## GeH4 (P2_12_12_1)
evGW@r2SCAN results
calculated energy gap: 10.15 eV

## Ba2MgN6O6Si6 (R-3)
mBJ results
harmonic mean of the directional hole effective masses: 3.631 m₀

## Sr5N2SeS (Cm)
HLE17 results
average electron effective mass: 0.36 m₀

## Ir3MnSc2 (P-3m1)
r2SCAN results
mean atomic volume: 15.8 Å³/atom

## C6FeN6Pb2 (P-3)
HSE06 results
calculated E_g^dir: 4.811 eV

## AlAsIn2P2 (Cm), cell parameters taken from In2GaP2As
r2SCAN results
VRH shear modulus G: 37.34 GPa
VRH-averaged elastic modulus E: 95.38 GPa
VRH Poisson's ratio: 0.277
isotropic aggregate V_P: 5.234 km s⁻¹
transverse elastic wave velocity in the polycrystal: 2.907 km s⁻¹

## ordered CuAl0.5In0.5O2 (R-3m)
CAM-B3LYP results
single-crystal elastic constant C33: 467.9 GPa
single-crystal elastic constant C44: 27.83 GPa
VRH Poisson's ratio: 0.349
isotropic aggregate V_P: 6.256 km s⁻¹
transverse elastic wave velocity in the polycrystal: 3.010 km s⁻¹
Debye temperature from elastic wave velocities: 441.5 K

## L21 AlCo2Mn
PET-OMat-S (machine-learned potential) results
enthalpy of formation: -0.38 eV atom⁻¹
expt.: AlCo2Mn (alloy, Pm-3m): formation enthalpy = -110.4 kJ/mol (298 K, high-temperature direct synthesis calorimetry)